Computed values

At the DFT-PBEsol level, Mg<sub>3</sub>Na<sub>2</sub>P<sub>2</sub>S [P4/mmm] shows a volume per atom of 18.8 Å³/atom.
According to DFT-r2SCAN, KLuS<sub>2</sub> [R-3m] (+3% biaxial strain in the (10-10) plane) has a volume per atom of 25.8 Å³/atom. As measured, unstrained KLuS2 (R-3m) has a volume of 24.61 Å³/atom (301 K, diffraction).
At the rev-vdW-DF2 level, Si5C3 [Cm] (-0.8% biaxial strain in the (001) plane) shows a density of states within about 0.2 eV of the Fermi energy of 0.115 states/eV per atom.
At the DFT-PBEsol level, IrCoAl<sub>4</sub> [Cmmm] shows an a-axis length of 5.417 Å, a lattice constant b of 8.380 Å, a c-axis lattice parameter of 4.169 Å, a ρ of 6.301 g/cm³, an average distance from each atom to its closest neighbor of 2.475 Å and a shortest bond length from Ir to its first coordination sphere of 2.495 Å.
At the MACE-MPA-0+D3(BJ) (machine-learned potential) level, ordered Sn<sub>0.5</sub>Si<sub>0.5</sub>O<sub>2</sub> [C2] shows an isotropic shear modulus μ (Hill approximation) of 15.32 GPa, a Young's modulus E in the Hill approximation of 38.66 GPa, a Poisson's ratio (Hill) of 0.262, a longitudinal wave speed c<sub>L</sub> in a polycrystal of 3.814 km/s, a S-wave velocity of the polycrystalline material of 2.167 km/s and a Debye temperature Θ<sub>D</sub> from the average sound velocity of 274.3 K.
According to DFT-PBE, ordered Sn<sub>0.5</sub>Si<sub>0.125</sub>Ge<sub>0.375</sub> [Pm] has an enthalpy of formation of 0.11 eV per atom.
At the DFT (LDA) level, ordered Sn<sub>0.5</sub>Ge<sub>0.5</sub> [P6<sub>3</sub>mc] (-1.2% uniaxial strain along [0001]) shows a volume per atom of 27.0 Å³/atom.
According to PET-MAD-S 1.6 (machine-learned potential), Bi<sub>2</sub>O<sub>2</sub>Se [I4/mmm] has a softest optical mode frequency at q = 0 (negative if unstable) of 39.95 cm^-1.
According to LAK, Cs<sub>2</sub>AgSbI<sub>6</sub> double perovskite has a volume per atom of 45.5 Å³/atom.
According to MACE-MPA-0 (machine-learned potential), ordered Sn<sub>0.1</sub>Si<sub>0.4</sub>Ge<sub>0.5</sub> [R3m] (remark: without LO-TO splitting) has a highest optical phonon frequency at Γ of 317 cm^-1.
According to PET-MAD-S 1.6 (machine-learned potential), In<sub>3</sub>GaAsSb<sub>3</sub> [Amm2] has a softest optical mode frequency at q = 0 (negative if unstable) of 36.03 cm^-1.
According to DFT-PBEsol, BeCd<sub>4</sub>Se<sub>2</sub>Te<sub>3</sub> [Cm] (-2% uniaxial strain along [001]) has an energy relative to the unstrained structure of 1.180 meV atom⁻¹ and a uniaxial stress (+ tensile, − compressive) of -0.614 GPa.
According to DFT-PBEsol, LaSc<sub>2</sub>LuO<sub>6</sub> [R3] (on the lattice of LaSc2BiO6) (remark: without LO-TO splitting) has a highest optical phonon frequency at Γ of 615 cm^-1.
At the LDA (VWN) level, In<sub>2</sub>GaAlO<sub>6</sub> [P-6m2] shows a calculated E<sub>g</sub>^dir of 2.096 eV.
According to mBJ, Cd5S4Se [R3m] (at 4 GPa) has a hole eff. mass (directional harmonic avg.) of 0.587 mₑ.
At the SevenNet-0 (machine-learned potential) level, Ba<sub>3</sub>ZrSn<sub>2</sub>O<sub>9</sub> [Cmmm] (-1.5% biaxial strain in the (001) plane) shows a volume per atom of 14.6 Å³/atom.
At the DFT (LDA) level, C15 MgZn<sub>2</sub> shows a density of states within about 0.2 eV of the Fermi energy of 0.214 states/eV per atom.
According to MEAM (force field), Fe<sub>6</sub>CoNi<sub>5</sub> [P4/mmm] (+2% biaxial strain in the (001) plane) has an energy relative to the unstrained structure of 7.396 meV atom⁻¹ and a mean in-plane stress σ<sub>∥</sub> (positive = tensile) of 4.685 GPa.
At the GFN1-xTB (tight binding) level, In<sub>2</sub>AlP<sub>2</sub>As [I-4m2] shows an elastic tensor component C<sub>44</sub> of 26.45 GPa, a Poisson's ratio (Hill) of 0.345, a Vickers hardness H<sub>V</sub> from an empirical formula of 3.430 GPa, a longitudinal wave speed c<sub>L</sub> in a polycrystal of 4.669 km/s, a S-wave velocity of the polycrystalline material of 2.273 km/s and a Debye temperature Θ<sub>D</sub> from the average sound velocity of 260.8 K.
According to HSE06@PBE, RbInH<sub>4</sub> [I-4m2] has a calculated E<sub>g</sub>^dir of 4.400 eV.
According to DFT-r2SCAN, ZrVS<sub>4</sub> [P-3m1] has a density of states within about 0.4 eV of the Fermi energy of 0.370 states/eV per atom, a spin polarization near the Fermi level of 82.73 % and a largest atomic spin magnetic moment of 1.246 Bohr magnetons.
At the HSE06@PBE level, Cd10SSe9 [Cm] shows a calculated band gap of 1.42 eV.
According to DFT-PBE, Zn<sub>3</sub>S<sub>2</sub>Se [P3m1] (+2.4% biaxial strain in the (11-20) plane) has a hole eff. mass (directional harmonic avg.) of 0.320 mₑ, an energy relative to the unstrained structure of 9.022 meV atom⁻¹ and a mean in-plane stress σ<sub>∥</sub> (positive = tensile) of 2.892 GPa.
According to PBE+D3(BJ), Al<sub>4</sub>Te<sub>2</sub>SeS [P3m1] has a K<sub>0</sub> of 29 GPa.